Simulation summary

Calculations on hexagonal AlB₂ (aluminum diboride) (space group P6/mmm) (uniaxial strain ε = +0.5% along [0001]) with LDA (remark: without LO-TO splitting) yield a highest zone-center phonon of 1005 cm⁻¹. Measurements on unstrained AlB2 (hexagonal AlB2-type, P6/mmm) find a highest zone-centre phonon of 980 cm⁻¹ (Raman scattering).

Calculations on orthorhombic Ba₂Sb₂O₇ (space group Imma) with HSE06 yield a computed band gap of 2.93 eV.

Calculations on tetragonal Ba₂SbZnN (space group P4/mmm) with PBEsol yield a lowest optical phonon at the zone centre (negative if imaginary) of -28.79 cm⁻¹.

Calculations on monoclinic GaAlS₃ (space group Cc) (uniaxial strain ε = +1.5% along [001]) with r²SCAN yield an energy relative to the unstrained cell of 1.303 meV/atom and a uniaxial stress, positive in tension of 1.287 GPa.